Q: What does r²SCAN give for RuFeCoGa [P-42m]?
A: The average volume per atom is 12.5 Å^3/atom.

Task: estimate the vdW-DF-cx result for SnSiAs2 [I-42d].
Answer: average volume per atom 24.2 Å^3/atom

Task: estimate the r2SCAN+D3(BJ) result for NaCuBi<sub>2</sub>O<sub>2</sub>S<sub>2</sub> [P-4m2].
Answer: average volume per atom 16.8 Å^3/atom

Q: What does SevenNet-l3i5 (machine-learned potential) give for ordered Cs<sub>0.5</sub>K<sub>0.5</sub>O [C2/c]?
A: The average volume per atom is 23.7 Å^3/atom.

Q: What does LDA give for carbon disulfide (CS<sub>2</sub>) [Cmce] (at 2 GPa)?
A: The average volume per atom is 19.3 Å^3/atom.

Task: estimate the HSE result for Ca2ZrO4 [I4/mmm].
Answer: average volume per atom 14.4 Å^3/atom

Task: estimate the PET-OMat-S+D3(BJ) (machine-learned potential) result for copper metasilicate (CuSiO<sub>3</sub>) [Pmma] (remark: not the ground state).
Answer: average volume per atom 11.6 Å^3/atom
Experimentally, CuSiO3 (R-3) has a volume of 15.50 Å³/atom (diffraction).

Q: What does PET-OMAD-S (machine-learned potential) give for TiAlRu [Pmma]?
A: The average volume per atom is 14.7 Å^3/atom.

Task: estimate the GGA-PBEsol result for uranium diantimonide (USb<sub>2</sub>) [P4/nmm] (+1% strain applied along the [100] axis).
Answer: average volume per atom 25.7 Å^3/atom
When unstrained USb2 (P4/nmm) is measured, the volume is 26.59 Å³/atom (diffraction).

Task: estimate the GGA-PBEsol result for Pb<sub>4</sub>Zn<sub>3</sub>S<sub>7</sub> [R3m].
Answer: average volume per atom 21.1 Å^3/atom

Q: What does GGA-PBEsol give for Sr<sub>2</sub>CaMgCl<sub>8</sub> [Pmmm]?
A: The average volume per atom is 28.6 Å^3/atom.

Q: What does GGA-PBEsol give for ScAg<sub>2</sub>GaS<sub>4</sub> [C2] (atomic ordering with I-4 symmetry)?
A: The average volume per atom is 22.1 Å^3/atom.

Q: What does r2SCAN+D3(BJ)-ATM give for C<sub>14</sub>H<sub>14</sub>N<sub>4</sub>S<sub>6</sub> [P-1]?
A: The average volume per atom is 11.5 Å^3/atom.

Task: estimate the GGA-PBEsol result for NiCu<sub>4</sub>In<sub>3</sub> [P3m1].
Answer: average volume per atom 16.0 Å^3/atom

Task: estimate the PET-OMat-S+D3(BJ) (machine-learned potential) result for ordered Rb<sub>0.8</sub>Na<sub>0.2</sub>I [Immm].
Answer: average volume per atom 45.5 Å^3/atom

Task: estimate the GGA-PBEsol result for BeZnTe<sub>2</sub> [P-4m2].
Answer: average volume per atom 24.9 Å^3/atom

Q: What does MACE-MPA-0 (machine-learned potential) give for HgVC4N4S4 [I-4] (remark: doubtful: it relaxed to a cell whose proportions differ from the given one's by over 8%)?
A: The average volume per atom is 23.4 Å^3/atom.

Task: estimate the PET-OMat-S (machine-learned potential) result for SnSiC<sub>4</sub>As<sub>8</sub> [P-43m].
Answer: average volume per atom 79.0 Å^3/atom

Task: estimate the r²SCAN result for titanium orthosilicate (TiSiO<sub>4</sub>) [I4<sub>1</sub>/a] (+4.5% strain applied along the [110] axis).
Answer: average volume per atom 9.0 Å^3/atom

Task: estimate the HSE result for Cs4Au2SbP [Amm2].
Answer: average volume per atom 39.6 Å^3/atom

Q: What does rev-vdW-DF2 give for Ge<sub>2</sub>BiSb<sub>3</sub>Te<sub>8</sub> [Pm]?
A: The average volume per atom is 31.5 Å^3/atom.

Task: estimate the GGA-PBEsol result for YPt<sub>5</sub>As [P4/mmm].
Answer: average volume per atom 16.7 Å^3/atom

Task: estimate the MACE-MPA-0 (machine-learned potential) result for DyCoAl2 [Cmcm].
Answer: average volume per atom 17.5 Å^3/atom

Q: What does GGA-PBEsol give for Pt<sub>2</sub>CoAl<sub>3</sub> [P4/mmm]?
A: The average volume per atom is 13.3 Å^3/atom.

Q: What does r²SCAN give for MgCd<sub>2</sub>Hg<sub>2</sub>Te<sub>5</sub> [C2/m]?
A: The average volume per atom is 28.2 Å^3/atom.

Task: estimate the r²SCAN result for Mo<sub>7</sub>Co [R-3m] (remark: not the ground state).
Answer: average volume per atom 15.2 Å^3/atom

Task: estimate the SevenNet-0 (machine-learned potential) result for BaSrAu<sub>3</sub>Pb<sub>4</sub>As [Pmm2].
Answer: average volume per atom 30.2 Å^3/atom

Task: estimate the r²SCAN result for Fe<sub>4</sub>MnPdPt<sub>4</sub>Ni<sub>2</sub> [P4mm].
Answer: average volume per atom 13.5 Å^3/atom

Task: estimate the r²SCAN result for LuCoAl2 [Cmcm].
Answer: average volume per atom 16.7 Å^3/atom

Q: What does PET-OMAD-S+D3(BJ) (machine-learned potential) give for Rh<sub>4</sub>BiP<sub>3</sub>S<sub>4</sub> [R3] (P1 atomic arrangement with 50% mixed pairs)?
A: The average volume per atom is 15.5 Å^3/atom.

Q: What does GGA-PBEsol give for tetragonal strontium stannate [I4/mcm] ((001)-plane biaxial strain: -1.5%)?
A: The average volume per atom is 13.0 Å^3/atom.
Experimentally, unstrained SrSnO3 (Pnma) has a volume of 13.13 Å³/atom (diffraction).

Task: estimate the MACE-MPA-0 (machine-learned potential) result for hcp tin.
Answer: average volume per atom 27.5 Å^3/atom
Experimentally, Sn (I41/amd) has a volume of 27.05 Å³/atom (diffraction).